Q: What does PBEsol+D3 give for CsKZn2P2 (space group P-3m1, no. 164) (on the lattice of CsKZn2As2)?
A: The computed minimum direct energy gap is 0.690 eV.

Task: estimate the mBEEF result for SnS (space group P63mc, no. 186).
Answer: computed minimum direct energy gap 1.397 eV
As measured, SnS (alpha-SnS, orthorhombic Pnma) has a smallest direct gap of 1.3 eV (single crystal, 300 K, spectroscopic ellipsometry).

Q: What does GLLB-SC give for CaNaAuGeS4 (space group C2, no. 5)?
A: The computed minimum direct energy gap is 3.521 eV.

Task: estimate the DD-r2SCANH result for Ga7AlSe5S3 (space group P3m1, no. 156) (at 2 GPa).
Answer: computed minimum direct energy gap 2.495 eV

Q: What does DD-r2SCANH+SOC give for Pb2CdS2Se (space group Imm2, no. 44) (+2.25% shear strain between [001] and [100])?
A: The computed minimum direct energy gap is 1.074 eV.

Q: What does HSE06 give for orthorhombic BeSiN2 (space group Pna21, no. 33) (+1.5% biaxial strain in the (001) plane, other dimensions held)?
A: The computed minimum direct energy gap is 6.731 eV, the directionally averaged hole effective mass (harmonic mean) is 0.703 mₑ, the elastic strain energy is 6.996 meV atom⁻¹ and the average of the two in-plane principal stresses (tension taken as positive) is 8.965 GPa.

Task: estimate the HISS+SOC result for C7H3F2P (space group P21/m).
Answer: computed minimum direct energy gap 3.935 eV

Q: What does HSE06 give for Al6GaP4As3 (space group R3m, no. 160) (+1.6% biaxial strain in the (0001) plane)?
A: The computed minimum direct energy gap is 2.469 eV, the elastic strain energy is 6.199 meV atom⁻¹ and the average of the two in-plane principal stresses (tension taken as positive) is 2.884 GPa.

Q: What does HSE06 give for InGa4PSb4 (space group I-4, no. 82) (on the lattice of InAl4PSb4)?
A: The computed minimum direct energy gap is 0.803 eV.

Q: What does B1WC give for Li3NbO4 (space group I-42m, no. 121)?
A: The computed minimum direct energy gap is 6.826 eV.

Task: estimate the r2SCAN result for rhombohedral Ba2BiTaO6.
Answer: computed minimum direct energy gap 2.931 eV
In the lab, Ba2BiTaO6 (R-3) shows a band gap of 3.2 eV (film, 40 nm, optical absorption).

Task: estimate the PBEsol result for Ba2PbZr3O9 (space group C2).
Answer: computed minimum direct energy gap 3.614 eV

Q: What does HSE06 give for Pb2CdBeS4 (space group P3m1, no. 156) (on the lattice of Pb2CdBeSe4)?
A: The computed minimum direct energy gap is 1.830 eV and the directionally averaged hole effective mass (harmonic mean) is 1.569 mₑ.

Task: estimate the DD-PBE0 result for NaAgC2 (space group P42/mmc, no. 131).
Answer: computed minimum direct energy gap 3.905 eV

Q: What does AM05 give for GeSiO4 (space group P-421m, no. 113)?
A: The computed minimum direct energy gap is 3.166 eV.

Q: What does r2SCAN0 give for CuAu-type CuInS2 (-1% uniaxial strain along [110])?
A: The computed minimum direct energy gap is 2.128 eV and the 50th-percentile optical transition energy is 7.130 eV.
Experimentally, unstrained CuInS2 (chalcopyrite, I-42d) has a band gap of 1.5 eV.